Computed values

According to PET-OMat-S (machine-learned potential), Mn2Ni3AlS8 (R-3m) has an atomic volume of 16.5 Å³/atom.
According to r2SCAN+SOC, Au3Mg (I4/mmm) has an atomic volume of 17.1 Å³/atom. When Au3Mg (Cmcm) is measured, the volume is 16.92 Å³/atom (diffraction).
At the CHGNet 0.3.0 (machine-learned potential) level, monoclinic MoMg$_{2}$O$_{5}$ (#5) shows an atomic volume of 12.5 Å³/atom.
At the r2SCAN level, orthorhombic Ti$_{4}$MgCaO$_{10}$ (#38) shows an atomic volume of 13.9 Å³/atom.
At the PET-MAD-S 1.6 (machine-learned potential) level, tetragonal NbHf$_{4}$C$_{4}$ (#87) (biaxially strained by -1% in the (001) plane) shows an atomic volume of 13.2 Å³/atom.
According to GFN1-xTB (tight binding), tetragonal In$_{5}$P$_{2}$As$_{3}$ (#119) (biaxially strained by +0.8% in the (110) plane) has an atomic volume of 27.6 Å³/atom.
According to TM, B-Ta$_{2}$O$_{5}$ (uniaxial [100] strain of +0.75%) has an atomic volume of 12.0 Å³/atom. Measurements on unstrained Ta2O5 (Pmmm) find a volume of 12.73 Å³/atom (diffraction).
According to Stillinger-Weber (force field), trigonal Zn$_{6}$STe$_{5}$ (#156) (biaxially strained by +1.5% in the (10$\bar{1}$0) plane) has an atomic volume of 27.2 Å³/atom.
According to MACE-MPA-0 (machine-learned potential), cubic AlCoMn$_{2}$ (#216) (biaxially strained by -0.75% in the (110) plane) has an atomic volume of 11.6 Å³/atom.
According to r2SCAN, tetragonal VTaSi (#129) has an atomic volume of 14.5 Å³/atom.
At the r2SCAN+D3(BJ) level, monoclinic SnGeSSe$_{3}$ (#11) shows an atomic volume of 23.9 Å³/atom.
At the r2SCAN level, Zr3TiO (Pm-3m) shows an atomic volume of 18.0 Å³/atom.
At the rSCAN level, rhombohedral AgF$_{2}$H (#166) (biaxially strained by +2% in the (0001) plane) shows an atomic volume of 13.9 Å³/atom.
According to PET-OMat-S (machine-learned potential), monoclinic CoTi$_{4}$Se$_{8}$ (#12) has an atomic volume of 20.0 Å³/atom.
At the r2SCAN+D3(BJ) level, monoclinic Lu$_{2}$Br$_{5}$ (#11) (uniaxial [010] strain of -3%) shows an atomic volume of 27.9 Å³/atom.
According to OFR2, Al2GaP2As (I4mm) has an atomic volume of 16.9 Å³/atom.
At the SevenNet-l3i5 (machine-learned potential) level, rhombohedral AsRhF$_{6}$ (#148) shows an atomic volume of 14.6 Å³/atom.
According to HSE06, tetragonal Pd$_{2}$Pt$_{2}$Ba$_{2}$P$_{3}$ (#119) has an atomic volume of 20.1 Å³/atom.
At the PBEsol level, hexagonal Co$_{3}$Ir$_{3}$W$_{2}$ (#187) shows an atomic volume of 13.0 Å³/atom.
According to PBEsol, Mg3Zn3SeTe5 (P3m1) has an atomic volume of 29.5 Å³/atom.
According to PET-MAD-S 1.6 (machine-learned potential), monoclinic Nb$_{2}$W$_{2}$C$_{3}$ (#12) has an atomic volume of 11.8 Å³/atom.
At the PBEsol level, CoRu2Cu (P4/mmm) shows an atomic volume of 12.1 Å³/atom.
According to r2SCAN, AgCu2Bi4 (R-3m) has an atomic volume of 24.7 Å³/atom.
At the PBEsol level, ZrW2 (Fd-3m) shows an atomic volume of 18.2 Å³/atom. Experiment gives it a volume of 18.51 Å³/atom (diffraction).
According to r2SCAN, rhombohedral Ga$_{4}$B$_{3}$N$_{6}$P (#160) has an atomic volume of 10.0 Å³/atom.
At the r2SCAN level, MgCdZn2O4 (Pmm2) shows an atomic volume of 12.8 Å³/atom.
According to mBEEF, trigonal Hf$_{3}$ScC$_{2}$O$_{2}$ (#156) has an atomic volume of 12.1 Å³/atom.
At the PET-OMAD-S+D3(BJ) (machine-learned potential) level, triclinic C$_{16}$H$_{30}$Si$_{2}$ (#2) shows an atomic volume of 8.6 Å³/atom. When it is measured, the volume is 9.78 Å³/atom (178 K, diffraction).
According to PBEsol, ZnSc4As4S (R3m) has an atomic volume of 26.0 Å³/atom.
At the vdW-DF2 level, hexagonal AuPd$_{5}$Sb$_{3}$ (#193) (external pressure of 2.5 GPa) shows an atomic volume of 20.1 Å³/atom.
According to PBEsol, BiTe (Fm-3m) has an atomic volume of 32.5 Å³/atom. Experiment gives BiTe (Fm-3m) a volume of 33.85 Å³/atom (diffraction).
According to r2SCAN, orthorhombic Ga$_{6}$Ni$_{5}$Mn (#71) (remark: not the ground state; doubtful: it relaxed to a cell whose proportions differ from the given one's by over 8%) has an atomic volume of 12.3 Å³/atom.